MgCdZnS₃ (No. 156) was studied in PBE, where its elastic constant C13 equals 37.91 GPa, its elastic constant C33 equals 105.6 GPa and its elastic constant C44 equals 18.04 GPa. Within PBEsol, calcite-type NiCO₃ (shear strain of +4.5% between the [112̄0] and [11̄00] directions) is found to have a largest spin moment on one atom of 1.507 μB, an energy relative to the unstrained cell of 5.573 meV/atom and a shear stress of 4.523 GPa. In the lab, NiCO3 (R-3c) shows an ordered moment of 1.9 μB (for Ni, at 4.5 K, by neutron diffraction, on a powder). Within r2SCAN+D3(BJ)-ATM, spinel Y2CdS4 (Fd-3m) (at 1.5 GPa) is found to have a static dielectric constant of 12.5. Within PBEsol, Li₇BiO₆ (No. 146) is found to have a mean electron effective mass of 0.72 electron masses. Within non-SCC DFTB+LJ (tight binding), h-BN (under uniaxial strain of +3% in the [0001] direction) is found to have a theoretical band gap of 3.52 eV. When unstrained BN (hexagonal, P63/mmc) is measured, the band gap is 5.95 eV (single crystal, direct, estimated from experiment). Within PBEsol, ZrN (No. 216) is found to have a density of 5.845 g/cm³, a mean distance to the nearest neighbour of 2.133 Å, a lattice constant a of 4.927 Å and a mean distance from the Zr site to its 4 nearest neighbours of 2.133 Å. Experiment gives ZrN (fcc, Fm-3m) a density of 7.09 g/cm³. Within PET-OMat-S (machine-learned potential), zinc-blende HgTe is found to have a shear modulus (Hill average) of 17.60 GPa, a Young's modulus (Hill average) of 45.36 GPa, an elastic constant C11 of 50.37 GPa, an elastic constant C12 of 28.53 GPa, an elastic constant C44 of 24.23 GPa and a Poisson's ratio (Hill average) of 0.289. In experiments on it, the shear modulus is 14.7 GPa, the Young's modulus is 39.4 GPa (290 K, Hill average from single-crystal stiffnesses), the C11 is 53.6 GPa (cubic), the C12 is 36.76 GPa (single crystal, 290 K, ultrasonic), the C44 is 20.4 GPa (single crystal, 290 K) and the Poisson's ratio is 0.344 (isotropic average of measured elastic constants). Within PBE, CoPt₃Ge₄ (No. 6) (under biaxial strain of +1.6% in the (010) plane, other dimensions fixed) is found to have a mean distance to the nearest neighbour of 2.470 Å, a shortest distance from Pt to its first shell of neighbours of 2.438 Å and a longest distance from Pt to its first shell of neighbours of 3.065 Å. GaAlPSb (P3m1) was studied in PET-OMat-S (machine-learned potential) (remark: without LO-TO splitting), where its highest zone-center phonon frequency equals 407 cm⁻¹. A sheet of WMoO6 was studied in r²SCAN (remark: doubtful), where its electron affinity equals 7.51 eV. BaAl₂SnO₆ (No. 155) (at a pressure of 4.5 GPa) was studied in HSE06@PBE, where its theoretical smallest direct gap equals 1.663 eV. A freestanding sheet of Mo₃SSe₅ was studied in PBEsol (remark: doubtful), where its electron affinity equals 3.74 eV.